Calculations on monoclinic MnTiVTe4 in Cm with PET-OMat-S (machine-learned potential) (remark: not the ground state; without LO-TO splitting) yield a highest Γ-point phonon frequency of 230 cm⁻¹.
Calculations on monoclinic Fe5Ni6Ga in C2/m with MACE-MPA-0 (machine-learned potential) (remark: without LO-TO splitting) yield a highest Γ-point phonon frequency of 263 cm⁻¹.
Calculations on tetragonal BaSiN2 in I-42d with MACE-MPA-0 (machine-learned potential) (remark: without LO-TO splitting) yield a highest Γ-point phonon frequency of 913 cm⁻¹.
Calculations on rhombohedral Ca4P2HBr in R-3m with PET-OMat-S+D3(BJ) (machine-learned potential) (remark: without LO-TO splitting) yield a highest Γ-point phonon frequency of 720 cm⁻¹.
With SevenNet-0 (machine-learned potential), we obtain for orthorhombic Hf15Co in Cmmm (remark: without LO-TO splitting) a highest Γ-point phonon frequency of 153 cm⁻¹.
Calculations on tetragonal Cr2Fe5Ni in I4/mmm with MEAM (force field) (remark: without LO-TO splitting) yield a highest Γ-point phonon frequency of 251 cm⁻¹.
With DFT-PBEsol, we obtain for tetragonal CSi7 in P-4m2 (remark: without LO-TO splitting) a highest Γ-point phonon frequency of 569 cm⁻¹.
With rVV10, we obtain for monoclinic C4H4N8 in P2_1/c (at p = 2 GPa) (remark: without LO-TO splitting) a highest Γ-point phonon frequency of 3230 cm⁻¹.
With SevenNet-0 (machine-learned potential), we obtain for TaCo8 in I4/mmm (remark: without LO-TO splitting) a highest Γ-point phonon frequency of 242 cm⁻¹.
Calculations on monoclinic MgHg2S3 in Cc with SevenNet-0 (machine-learned potential) (remark: without LO-TO splitting) yield a highest Γ-point phonon frequency of 313 cm⁻¹.
Calculations on WTa5Ti2 in P-4m2 with hybrid DFT (HSE06) (remark: without LO-TO splitting) yield a highest Γ-point phonon frequency of 260 cm⁻¹.
Calculations on tetragonal LuInAl2O6 in P4/mmm with DFT-PBEsol (remark: without LO-TO splitting) yield a highest Γ-point phonon frequency of 834 cm⁻¹.
With PET-OMat-S (machine-learned potential), we obtain for monoclinic RbCuAg2Se2 in C2/m (remark: without LO-TO splitting) a highest Γ-point phonon frequency of 299 cm⁻¹.
With MACE-MPA-0 (machine-learned potential), we obtain for HfZrSnO6 in I4mm (remark: without LO-TO splitting) a highest Γ-point phonon frequency of 681 cm⁻¹.
With rVV10, we obtain for C16H6F4N2O2 in P21/c (at 2 GPa) (remark: without LO-TO splitting) a highest Γ-point phonon frequency of 3314 cm⁻¹.
With DFT-PBEsol, we obtain for Ga5SeS4 in Immm (remark: without LO-TO splitting) a highest Γ-point phonon frequency of 229 cm⁻¹.
Calculations on tetragonal AuNiP in P4/nmm with DFT-PBEsol (remark: without LO-TO splitting) yield a highest Γ-point phonon frequency of 343 cm⁻¹.
With DFT-PBEsol, we obtain for hexagonal LaGa2 in P6/mmm (uniaxial [1-100] strain of -1%) (remark: without LO-TO splitting) a highest Γ-point phonon frequency of 252 cm⁻¹.
With DFT (LDA), we obtain for monoclinic Si in C2/m ((010) biaxial strain, ε = +3.6%) (remark: without LO-TO splitting) a highest Γ-point phonon frequency of 506 cm⁻¹. As measured, unstrained Si (diamond cubic, Fd-3m) has a highest zone-centre phonon of 520 cm⁻¹ (single crystal, micro-Raman).
Calculations on rhombohedral Hf2InN in R-3m with PET-OMat-S (machine-learned potential) (remark: without LO-TO splitting) yield a highest Γ-point phonon frequency of 517 cm⁻¹.
With DFT-PBEsol, we obtain for tetragonal Fe2CuAlC in P4/mmm (remark: without LO-TO splitting) a highest Γ-point phonon frequency of 716 cm⁻¹.
Calculations on tetragonal VAu7 in I4/mmm with SevenNet-l3i5 (machine-learned potential) (remark: without LO-TO splitting) yield a highest Γ-point phonon frequency of 167 cm⁻¹.
Calculations on triclinic C26H18Se2 in P-1 (at p = 1 GPa) with HSE06+D3(BJ) (remark: without LO-TO splitting) yield a highest Γ-point phonon frequency of 3253 cm⁻¹.
Calculations on Na2HCl in P4/mmm with DFT (r2SCAN) (remark: without LO-TO splitting) yield a highest Γ-point phonon frequency of 540 cm⁻¹.
Calculations on cubic Cs3NaNb4O12 in Im-3m with DFT-PBEsol (remark: without LO-TO splitting) yield a highest Γ-point phonon frequency of 754 cm⁻¹.
With MACE-MPA-0 (machine-learned potential), we obtain for orthorhombic TaNbMo2 in Pmmm ((010) in-plane biaxial strain of -3%, no out-of-plane cell relaxation) (remark: without LO-TO splitting) a highest Γ-point phonon frequency of 276 cm⁻¹.
With PET-OMAD-S (machine-learned potential), we obtain for PbCd2Te3 in P3m1 (remark: without LO-TO splitting) a highest Γ-point phonon frequency of 151 cm⁻¹.
With SevenNet-0 (machine-learned potential), we obtain for cubic HfNi2Sb in Fm-3m (remark: without LO-TO splitting) a highest Γ-point phonon frequency of 147 cm⁻¹.
With MACE-MPA-0 (machine-learned potential), we obtain for cubic MgTaRuAu in F-43m (remark: without LO-TO splitting) a highest Γ-point phonon frequency of 267 cm⁻¹.
With DFT-PBEsol, we obtain for orthorhombic In2W3O12 in Pbcn ((001) in-plane biaxial strain of +3%, no out-of-plane cell relaxation) (remark: without LO-TO splitting) a highest Γ-point phonon frequency of 991 cm⁻¹.
Calculations on NiPtSn8 in C222 with SevenNet-0 (machine-learned potential) (remark: without LO-TO splitting) yield a highest Γ-point phonon frequency of 140 cm⁻¹.
With EAM (force field), we obtain for tetragonal Pt12CuNi2 in I4/m (remark: without LO-TO splitting) a highest Γ-point phonon frequency of 194 cm⁻¹.